First-principles data

When ZnS (phase not stated) is measured, the formation enthalpy is -206 kJ/mol (298 K). PET-MAD-S 1.6 (machine-learned potential) predicts that wurtzite ZnS (P63mc, #186) has a formation energy from the elements of -1.02 eV per atom.
PBE+D3(BJ) gives monoclinic niobium tungsten telluride NbWTe4 (Cm, #8) a formation energy from the elements of -0.26 eV per atom.
PBE predicts that orthorhombic cadmium cobalt selenide Cd3CoSe4 (Amm2, #38) has a formation energy from the elements of -0.42 eV per atom.
PBE gives trigonal Hg3Zn3Te2SSe3 (P31m, #157) a formation energy from the elements of -0.36 eV per atom.
PET-OMAD-S (machine-learned potential) predicts that monoclinic mercury phosphide HgP4 (P21/c, #14) has a formation energy from the elements of 0.04 eV per atom.
PBE predicts that trigonal SnGe2SeTe2 (P3m1, #156) has a formation energy from the elements of -0.20 eV per atom.
rSCAN gives trigonal ZrAsBr (P3m1, #156) (remark: doubtful: it includes the strain energy of another functional's geometry) a formation energy from the elements of -1.18 eV per atom.
As measured, ZrNi (Cmcm) has a formation enthalpy of -101 kJ/mol (298 K, direct synthesis calorimetry). PBEsol gives B33 ZrNi (Cmcm) a formation energy from the elements of -0.49 eV per atom.
PET-OMat-S (machine-learned potential) gives a two-dimensional crystal of monoclinic tungsten molybdenum telluride WMoTe4 (C2/m, #12) (1 layer) (remark: doubtful: it includes the strain energy of another functional's geometry) a formation energy from the elements of -0.18 eV per atom.
PET-OMat-S (machine-learned potential) predicts that a two-dimensional crystal of HfSnTeSSe2 has a formation energy from the elements of -0.75 eV per atom.
When VN (B1, Fm-3m) is measured, the formation enthalpy is -1.126 eV/atom. MACE-MPA-0 (machine-learned potential) gives WC-type VN (P-6m2) a formation energy from the elements of -0.99 eV per atom.
PBEsol predicts that Cd3ZnTeS3 (R3m) has a formation energy from the elements of -0.55 eV per atom.
PET-OMAD-S+D3(BJ) (machine-learned potential) gives BiSbSeTe2 (R3m) a formation energy from the elements of -0.24 eV per atom.
BLYP predicts that M'-LuTaO4 (P2/c, #13) (remark: doubtful: it relaxed to a cell whose proportions differ from the given one's by over 8%) has a formation energy from the elements of -3.53 eV per atom.
When FeSe (P4/nmm) is measured, the formation enthalpy is -69 kJ/mol (298 K). rev-vdW-DF2 predicts that tetragonal iron selenide FeSe (P4/nmm, #129) (remark: doubtful) has a formation energy from the elements of -0.28 eV per atom.
PBE predicts that rhombohedral yttrium lutetium oxide YLuO3 (R3c, #161) (remark: doubtful: it includes the strain energy of another functional's geometry) has a formation energy from the elements of -3.52 eV per atom.